DFT results

Calculations on Ba₃Lu₄O₉ (R3̄, No. 148) with r2SCAN (remark: without LO-TO splitting) yield a highest zone-center phonon of 699 cm-1.

With r2SCAN, we obtain for YAgSeS (P3m1, No. 156) (+1% biaxial strain in the (0001) plane, other dimensions held) a lowest optical phonon at the zone centre (negative if imaginary) of 14.27 cm⁻¹, a mean electronic relative permittivity of 6.546, a long-wavelength refractive index (mean over directions) of 2.558 and a birefringence (extraordinary less ordinary index) of -0.028.

With optB88-vdW, we obtain for Cd3Zn2Se2S2Te (Imm2) (remark: doubtful: it includes the strain energy of another functional's geometry) a formation energy of -0.64 eV/atom.

Calculations on Ta2Al3 (C2/m) with r2SCAN yield an electron-phonon coupling constant λ of 0.417 and an electrons' mean free path at 300 K of 7.391 nm.

Calculations on L12 TiRh₃ (+1.5% uniaxial strain along [001]) with rMS-RPBEl yield a volume of 14.1 Å³/atom. Experiment gives unstrained TiRh3 (Pm-3m) a volume of 13.96 Å³/atom (diffraction).

Calculations on copper aluminum diselenide (CuAlSe₂) (P4₂/m, No. 84) with r2SCAN+D3(BJ)-ATM yield a calculated band gap of 2.59 eV. Experimentally, CuAlSe2 (I-42d) has a band gap of 2.74 eV (single crystal, 77 K, photoreflectance A exciton).

Calculations on TeCl (C2/m, No. 12) with rVV10 yield a formation energy of -0.48 eV/atom.

Calculations on arsenic trisulfide (As₂S₃) (C2/m, No. 12) (on the lattice of As2Se3) with HSE12 yield a calculated band gap of 1.30 eV. In the lab, unstrained As2S3 (orpiment, P21/c) shows a band gap of 2.6 eV (approximate).